DFT results

compound & symmetry & case & functional & remark & total magnetic moment per atom [μB/atom] & expt. \\
\hline
half-Heusler MnPdSb & F-43m & spins alternating (111) planes & SCAN & - & 0.0 & MnPdSb (C1b, F-43m): saturation moment per atom = 1.32 μB \\
Mn5FeSn2 & Amm2 & +1.2% biaxial strain in the (010) plane & DFT-LDA & - & 1.6 & - \\
CuFeCr4S8 & F-43m & - & vdW-DF-cx & not the ground state & 1.1 & Fe0.5Cu0.5Cr2S4 (alloy, F-43m): saturation moment per atom = 0.4571 μB (4 K, SQUID magnetometry) \\
MnNi2Sb & #123 & P4/mmm chemical order, 33% hetero-pairs & DFT-LDA & - & 0.9 & MnNi2Sb (Fm-3m): saturation moment per atom = 0.825 μB \\